DFT (PBE) run on cotunnite HfO2 in Pnma finished: average volume per atom = 10.2 A^3/atom; vs measured: HfO2 (P21/c): volume = 11.53 Å³/atom (diffraction)